Computed values

Calculations on MgLa2Te4 (#166) with rev-vdW-DF2 yield an arithmetic mean of the Voigt and Reuss shear moduli of 12.48 GPa, a Hill-averaged Young's modulus of 32.34 GPa, a stiffness matrix element C11 of 52.75 GPa, a stiffness matrix element C12 of 18.38 GPa and a stiffness matrix element C13 of 15.05 GPa.
Calculations on YGaBr6 (Fm-3m) with r2SCAN yield an average electron effective mass of 0.28 mₑ.
Calculations on Ni7Pd2 (#162) with EAM (force field) yield a bulk modulus K of 159 GPa.
Calculations on Fe2Pt6CuAg (Cm) with PET-OMat-S (machine-learned potential) yield an E_f of -0.11 eV per atom.
Calculations on WAl3 (#139) with LAK yield a mean atomic volume of 15.1 Å³ per atom.
Calculations on SrPtGa6 (P4/mmm) with r2SCAN yield a lattice parameter a of 4.388 angstrom, a c lattice constant of 8.071 angstrom, a density ρ of 7.493 g/cm^3 and an average distance from each atom to its closest neighbor of 2.651 angstrom.
Calculations on SrCu2O2 (#141) (on the lattice of BaCu2O2) with PBEsol yield a static dielectric constant ε0 of 26.8.
With r²SCAN+D3(BJ), we obtain for C10H2Cl2O2S2 (#14) (at 4 GPa) a lattice parameter a of 3.486 angstrom, a cell parameter along the b axis of 18.95 angstrom, a c lattice constant of 12.86 angstrom, a density ρ of 2.272 g/cm^3, an average distance from each atom to its closest neighbor of 1.348 angstrom and a shortest H–neighbor distance in the first coordination shell of 1.073 angstrom. When C10H2Cl2O2S2 (P21/c) is measured, a = 3.851, b = 19.822, c = 13.742 Å (single crystal, 100 K, single-crystal X-ray diffraction, on the paper's own axes).
With r2SCAN, we obtain for SrPd2GeP (I4mm) a calculated band gap of 0.00 eV.
With r2SCAN, we obtain for SrIn2O4 (#40) (+0.75% biaxial strain in the (001) plane) a lattice parameter a of 9.015 angstrom, a cell parameter along the b axis of 9.457 angstrom, a c lattice constant of 5.850 angstrom, a density ρ of 5.078 g/cm^3, an average distance from each atom to its closest neighbor of 2.101 angstrom and a shortest In–neighbor distance in the first coordination shell of 2.032 angstrom.
Calculations on ordered GaSe0.625S0.375 (#156) with r²SCAN+D3(BJ) yield a mean atomic volume of 23.4 Å³ per atom.
Calculations on LaSm3N4 (#221) (-2.4% uniaxial strain along [110]) with HSE06 yield a total magnetic moment per atom of 1.88 μ_B/atom.
With BLYP, we obtain for MnZn2WO6 (#1) (spins up-up-down) a total magnetic moment per atom of 0.17 μ_B/atom.
With LDA, we obtain for Lu2Mo2C3 (#12) (-1.5% biaxial strain in the (001) plane) a DOS near EF (about ±0.2 eV) of 0.308 states/eV per atom.
With HSE06, we obtain for Pd4NiCuSn2 (Pmmm) a mean atomic volume of 15.1 Å³ per atom.
With r²SCAN0, we obtain for Ba2Cu2ZnO2S2 (#139) a calculated Eg^dir of 2.996 eV.